DFT results

According to GGA-PBEsol, La2CoGaO6 (R-3, rhombohedral) has a mass per unit volume of 7.47 g/cm^3.

At the r²SCAN level, ScVGeH (I4/mmm, tetragonal) shows a magnetization M of 0.00 μB/atom.

As measured, BaNb2O6 (C2221) has a band gap of 3.84 eV (powder, diffuse reflectance). According to r²SCAN, BaNb2O6 (P-31m, trigonal) has a calculated band-gap energy of 3.87 eV.

According to GGA-PBEsol, AgGaAl6 (R-3m, rhombohedral) has a smallest principal value of the phonon-limited resistivity tensor at 300 K of 5.85 μΩ cm, a resistivity anisotropy ρ_max/ρ_min of 1.36 and an electrical resistivity of a square nanowire 8 nm wide at 300 K of 11.9 μΩ cm.

According to HSE, Sb2As2Se5I2 (C2) has a calculated smallest direct band-gap energy E_g,dir of 1.72 eV.

At the r²SCAN level, NaNiCu3As2 (R3m) shows a magnetization M of 0.00 μB/atom.

At the r²SCAN+rVV10 level, Cs2SrP6 (P6/m, hexagonal) shows a heat of formation of -0.70 eV atom⁻¹.

According to a learned potential, quasi-harmonic to first order, on a structure that the potential relaxed and DFT didn't, CaPrPdZn3 (Cm, monoclinic) has an orientationally averaged coefficient of linear thermal expansion α at 300 K from a machine-learned interatomic potential of 17.0 ×10⁻⁶ K⁻¹, an average coefficient of linear thermal expansion between 300 and 1000 K from a machine-learned interatomic potential of 17.4 ×10⁻⁶ K⁻¹, a Grüneisen parameter γ at 300 K (MLIP) of 1.64 and a constant-volume temperature derivative of pressure at 300 K from a machine-learned force field of 3.16 MPa/K.

At the GGA-PBEsol level, LiPt2Hg (P4/mmm, tetragonal) shows a mass per unit volume of 16.18 g/cm^3 and a density of states at the Fermi energy of 0.47 per eV per atom.

At the HSE level, Mg3Al2O6 (C2/m, monoclinic) shows a cell volume per atom of 9.2 Å³ per atom.

At the PET-MAD, harmonic (on a structure that the potential relaxed and DFT didn't) level, K2PtO (P4/mmm, tetragonal) shows a wavenumber of the lowest-lying q = 0 optical phonon computed with an ML potential (negative for an unstable mode) of 36 cm⁻¹, a ML-potential frequency of the top Gamma-point phonon excluding the LO shift of 711 cm⁻¹, a phonon ω_min over cell-doubling q (ML potential, < 0 if imaginary) of -15 cm⁻¹, a most negative phonon frequency (MLIP, 0 if no imaginary modes) of -15 cm⁻¹ and a phonon ω_max (MLIP) of 737 cm⁻¹.

According to r²SCAN+rVV10, Sn6TaOF15 (Cc, monoclinic) has a static ε_r of 20.9.

At the GGA-PBEsol level, Li2PtAu (P4/mmm, tetragonal) shows a calculated band-gap energy of 0.00 eV.

According to r²SCAN+rVV10, Tl2ZnBr4 (Pnma) has a magnetization M of 0.00 μB/atom.

According to GGA-PBEsol, HfHg (P4/nmm) has an ω_ln of 9.2 meV, an intrinsic London penetration depth of 54 nm, a clean-limit coherence length of 91 nm, a Fermi-surface variation of the superconducting energy gap Δ of 45 % and a λ × mean-squared phonon energy of 102 meV².

At the PBEsol with the coupling to phonons level, TiNbRu2 (Fm-3m, cubic) shows a linear specific heat coefficient of 23.74 mJ/(mol K²).